{"compound": "monoclinic InGaAl₈As₁₀", "space_group": "Cm", "system": "-1% (100) biaxial strain", "method": "HSE06@PBE", "theoretical band-gap energy [eV]": 1.9}
{"compound": "rhombohedral Ga₅ScN₆", "space_group": "R3", "method": "DFT-HSE06", "theoretical band-gap energy [eV]": 3.4}
{"compound": "orthorhombic Pb₂SSe", "space_group": "Pmn2₁", "system": "fixed Sn₂SSe cell", "method": "DFT (LDA)", "theoretical band-gap energy [eV]": 0.0, "observed": "unstrained PbS0.5Se0.5 (alloy, Fm-3m): band gap 0.33 eV (300 K)"}
{"compound": "rhombohedral TiBiSc₂O₆", "space_group": "R3", "method": "HSEsol", "theoretical band-gap energy [eV]": 0.9}
{"compound": "orthorhombic Cr₂ZrTiN₄", "space_group": "Pmm2", "method": "DFT-PBEsol", "theoretical band-gap energy [eV]": 0.0}
{"compound": "trigonal MgZn₃S₄", "space_group": "P3m1", "method": "HSE06@PBE", "theoretical band-gap energy [eV]": 3.6, "observed": "Zn0.75Mg0.25S (alloy, P63mc): band gap 3.95 eV (film, 300 K, optical transmission)"}
{"compound": "monoclinic CuMn₂BiTe₄", "space_group": "Cm", "system": "(010) plane strained biaxially by +4.5%, remaining dimensions unchanged", "method": "DFT-PBE", "remark": "doubtful: the gap is so narrow that the bands may be crossed or inverted", "theoretical band-gap energy [eV]": 0.1}
{"compound": "cubic SnO₂", "space_group": "P2₁3", "method": "SCAN", "theoretical band-gap energy [eV]": 2.7, "observed": "SnO2 (P42/mnm): band gap 3.5 eV (approximate)"}
{"compound": "ScSnSbS4", "system": "sheet", "method": "DFT-PBEsol", "theoretical band-gap energy [eV]": 0.9}
{"compound": "Y2CaSe4", "space_group": "P3m1", "system": "at 1.5 GPa", "method": "MS2", "theoretical band-gap energy [eV]": 0.4}
{"compound": "trigonal Mo₃CrN₄", "space_group": "P3̄m1", "system": "+0.8% [11̄00] uniaxial strain", "method": "PBE+rVV10L", "theoretical band-gap energy [eV]": 0.0}
{"compound": "tetragonal HfZrNb₂O₈", "space_group": "P4̄m2", "system": "+3% (001) biaxial strain", "method": "DFT (LDA)", "theoretical band-gap energy [eV]": 0.0}
{"compound": "hexagonal Pd₂Ge", "space_group": "P6₃/mmc", "system": "at a pressure of 12 GPa", "method": "DFT-PBEsol", "theoretical band-gap energy [eV]": 0.0}
{"compound": "Cu4BN2Cl", "space_group": "P4/mmm", "method": "optB88-vdW", "theoretical band-gap energy [eV]": 0.0}
{"compound": "GeBiInTe₄", "system": "2D slab, +0.5% equibiaxial in-plane strain", "method": "DFT-PBE", "theoretical band-gap energy [eV]": 0.5}
{"compound": "rhombohedral CuFeC₂O₆", "space_group": "R3̄", "system": "-2.25% (0001) biaxial strain", "method": "B3LYP", "theoretical band-gap energy [eV]": 0.8}